Calculations on Tl2AgTaS4 [C2] with DFT-HSE06 yield a theoretical E_gap of 2.53 eV.

Calculations on α-sodium metavanadate with DFT-HSE06 yield a theoretical E_gap of 4.84 eV. When it is measured, the band gap is 3.1 eV (powder, 295 K, diffuse reflectance).